Computed values

| compound | space group | case | observed | theory | remark | result |
|---|---|---|---|---|---|---|
| β-SrHN(001) slab | - | film 11.1 angstroms in thickness | - | hybrid DFT (HSE06) | - | theoretical smallest direct gap 1.894 eV |
| CsClF2 | C2/m | - | - | PBEsol+D3 | - | theoretical smallest direct gap 3.729 eV |
| Sr3As2 | Immm | - | - | HISS | - | theoretical smallest direct gap 0.958 eV; hole mass (harmonic mean over directions) 0.735 m_e |
| Zn2HgSSe2(010) slab | Imm2 | film 8.1 angstroms in thickness | - | hybrid DFT (HSE06) | - | theoretical smallest direct gap 1.911 eV |
| Ga4InAs5(100) slab | I-4m2 | film 8.1 angstroms in thickness | Ga0.8In0.2As (alloy, F-43m): band gap = 1.13 eV (film, 300 K, direct, epitaxial single crystal on (100) GaAs, n = 1e17 to 1e18 cm-3, electroreflectance) | DFT (PBEsol) | - | theoretical smallest direct gap 1.012 eV |
| Zn3Hg2S4Se(100) slab | I-4m2 | film 5.9 angstroms in thickness | - | HISS+SOC | - | theoretical smallest direct gap 2.672 eV |
| KTiPSe5 | C2/m | - | - | TASK | - | theoretical smallest direct gap 1.624 eV |
| CuYBaSe3 | P21/m | - | - | DFT (r2SCAN) | - | theoretical smallest direct gap 0.874 eV |
| ZrCaO3(10-11) slab | R-3 | film 9.2 angstroms in thickness | - | HSE12s | - | theoretical smallest direct gap 5.182 eV |
| Li2FrAs(010) slab | Pmmn | film 17.6 angstroms in thickness | - | BLYP | - | theoretical smallest direct gap 0.301 eV |
| K2CsBr3(010) slab | Immm | film 3.4 angstroms in thickness | - | hybrid DFT (HSE06) | - | theoretical smallest direct gap 5.219 eV |
| CoCuK2H6 | - | film, in (11-20) orientation,, ≈11-Å-thick layer with the outermost H substituted by Br, indices in the ordered crystal's lattice basis | - | DFT (r2SCAN) | - | theoretical smallest direct gap 0.734 eV |
| In2Ga2AlAs5 | I-4m2 | (100) surface, 8.2 Å film | - | DFT (PBEsol) | - | theoretical smallest direct gap 1.008 eV |
| PbSr4Se5 | I4/m | - | - | PBEsol+D3 | - | theoretical smallest direct gap 2.239 eV |
| BiLaO2Se(110) slab | P21/m | film 10.3 angstroms in thickness | - | TASK | - | theoretical smallest direct gap 3.046 eV |
| Sn5SSe4(100) slab | C2/m | film 12.1 angstroms in thickness | - | MS-PBEl | doubtful: the cells may differ in a second way, such as a distortion that only some of them made, so their differences needn't come from the stated change | theoretical smallest direct gap 0.877 eV |
| Nb3AsP2(100) slab | Fdd2 | film 3.6 angstroms in thickness | - | MGGAC | - | theoretical smallest direct gap 0.224 eV |
| RhAsTe(001) slab | P213 | film 12.3 angstroms in thickness | - | DFT (LDA) | doubtful: the gap is so narrow that the bands may be crossed or inverted | theoretical smallest direct gap 0.169 eV |
| LiRbTeCl6 | P312 | - | - | hybrid DFT (HSE06) | - | theoretical smallest direct gap 3.934 eV |
| HfSn4S9Se | Cm | sheet, 2 layers | - | HSE06+D3(BJ) | - | theoretical smallest direct gap 1.830 eV; hole mass (harmonic mean over directions) 0.316 m_e |
| Cs2SbOF5(100) slab | I4mm | film 12.6 angstroms in thickness | - | hybrid DFT (HSE06) | - | theoretical smallest direct gap 5.046 eV |
| TiCaF6 | C2/m | - | - | HISS | - | theoretical smallest direct gap 8.177 eV |
| GaInAg2Te4(100) slab | I-42m | film 15.7 angstroms in thickness | AgGa0.5In0.5Te2 (alloy, I-42d): band gap = 1.16 eV (film, 295 K, optical absorption edge) | r2SCAN+D3(BJ)-ATM | - | theoretical smallest direct gap 0.831 eV |
| CuBaBSe3(001) slab | C2/m | film 14.1 angstroms in thickness | - | HISS+SOC | - | theoretical smallest direct gap 2.176 eV |